Computed values

Within vdW-DF-C09, a (1 1 1)-oriented LaIn3 surface (Pm-3m) (film thickness 11.1 Å) is found to have a work function φ of 3.4 eV.
A (100) thin film of GaSb (approximately 11 Å thick) was studied in rev-vdW-DF2, where its calculated band gap equals 0.0 eV.
Within PBE, Se on the As site (Se_As) (next to 2 Ge and 1 Si) in a sheet of Ge3Si3P4As2 (1 of 6 replaced) (remark: doubtful: it includes the strain energy of another functional's geometry) is found to have a ΔE_sub of 0.6 eV.
Within HSE06, a (11-20)-oriented ordered Hg0.4Zn0.6S0.8Se0.2 surface (R3m) (film thickness 5.9 Å) is found to have an ionisation energy of 6.5 eV.
Zr2CN (P4/mmm) was studied in r2SCAN, where its density of states at the Fermi level equals 0.234 states/eV per atom and its avg. Fermi velocity vF equals 8.580 10⁵ m/s.
InGaS3 (C2/m) was studied in PBEsol, where its volume equals 21 Å^3/atom.
In4SnPb3 (I-42m) was studied in optB88-vdW (remark: doubtful: it includes the strain energy of another functional's geometry), where its enthalpy of formation equals 0.1 eV atom⁻¹.
Within PBEsol, SiGe2N4 (P2_1/m) is found to have an average distance between Si and its 4 nearest neighbours of 1.749 Å.
Cd2YBiO4Br2 (Pm) was studied in revPBE (remark: doubtful), where its me* equals 1.14 m_e.
Within PET-OMat-S (machine-learned potential), a (11-20)-oriented CoNiCu surface (P3m1) (film thickness 4.9 Å) is found to have a surface energy γ of 2.2 J m-2.
Within r2SCAN, the (11-20) surface of CuPt-ordered InGaP2 (R3m) (6.0 Å film) is found to have a surface energy γ of 0.8 J m-2.
a (0 1 0)-oriented ordered W0.5Mo0.5 surface (Cmmm) (film thickness 4.5 Å) was studied in PET-MAD-S 1.6 (machine-learned potential), where its surface energy γ equals 3.1 J m-2.
Within LDA, a two-dimensional crystal of Ge2NI (Pmn2_1) (2L) is found to have a CBM depth below vacuum of 4.5 eV.
Within r2SCAN, In2Ga3AlSb6 (Cm) is found to have an average distance between Sb and its 4 nearest neighbours of 2.722 Å.
ordered Si0.5Ge0.4Sn0.1 (R3m) was studied in r2SCAN, where its enthalpy of formation equals 0.1 eV atom⁻¹.
a (0 1 0)-oriented PtPdGeSi surface (Pmc2_1) (film thickness 12.3 Å) was studied in vdW-DF-cx, where its DOS within ~0.2 eV of EF equals 0.451 states/eV per atom.
Within LDA, ScAl2N3 (Cm) is found to have an enthalpy of formation of -1.8 eV atom⁻¹.
Within PBEsol, Ta on the Ti site (Ta_Ti) in ilmenite-type NiTiO3 (1 of 8 replaced) is found to have a maximum site-projected spin moment of 1.449 μ_B.
Cu on the Ni site (Cu_Ni) (next to 7 Fe and 5 Ni) in NiFe (Fmmm) (doped with 25% copper) was studied in rev-vdW-DF2, where its DOS within ~0.4 eV of EF equals 0.893 states/eV per atom, its DOS spin polarization near EF equals -34.17 %, its net spin magnetic moment per cell equals 11.74 μ_B and its maximum site-projected spin moment equals 2.545 μ_B.
Within PBE+D3(BJ), Hf2ZrSe6 (C2/m) is found to have a volume of 24 Å^3/atom.
Within HSE06@PBE, a (11-20)-oriented InGaAlP3 surface (P3m1) (film thickness 4.0 Å) is found to have an ionisation energy of 6.1 eV.
Within PBE+D3, rhombohedral BiI3 is found to have a calculated lowest direct band-gap energy E_dir of 2.391 eV. Measurements on it find a smallest direct gap of 1.96 eV (single crystal, spectroscopic ellipsometry).
Mg3P2 (Pn-3m) was studied in PW91, where its calculated band gap equals 1.1 eV. Experimentally, Mg3P2 (Ia-3) has a band gap of 1.6 eV (approximate value).
A neutral Hf-on-Ti antisite in Sr2HfTiO6 (I4/m) (40-atom cell, from the pure elements) was studied in MACE-MPA-0 (machine-learned potential), where its E_form equals -1.2 eV.
Within PBEsol, ordered Sn0.5Si0.5O2 (P2_1) is found to have a volume of 15 Å^3/atom.
The neutral H interstitial (H_i) in ordered Ga0.5In0.5N (P3m1) (36-atom cell, chemical potentials of the pure elements) was studied in LDA (remark: doubtful: it includes the strain energy of another functional's geometry), where its E_form equals 0.9 eV.
The (0001) surface of C40 CrSi2 (P6222) (6.3 Å film) was studied in PBEsol (remark: doubtful), where its work function φ equals 4.3 eV. As measured, CrSi2 (P6222) has a work function of 3.9 eV (approximate mid-value of reported values).
Within PBE, TiTa4VC4 (C2/m) (remark: doubtful: it includes the strain energy of another functional's geometry) is found to have an enthalpy of formation of -0.7 eV atom⁻¹.
A neutral Br vacancy (next to 8 Br and 6 Cs) in Cs6CdZnBr10 (I-42m) (36-atom cell) was studied in PBE, where its average outward relaxation of the first-neighbor shell around the defect equals -0.075 Å and its maximum displacement of a host atom from its unrelaxed position equals 0.516 Å.
A (0001) thin film of Ag (~7 Å thick, outermost Ag replaced by In) was studied in r2SCAN, where its work function φ equals 3.7 eV.
P on the C site (P_C) in K2PtC2 (P-3m1) (1 of 12 replaced) was studied in r2SCAN, where its a-axis length equals 5.176 Å, its c-axis lattice parameter equals 5.306 Å, its d_avg (doped site to nearest atom) equals 1.591 Å and its change in cell volume per atom equals 3.929 %.
YAl2N3 (P-3m1) was studied in BLYP, where its calculated lowest direct band-gap energy E_dir equals 1.612 eV.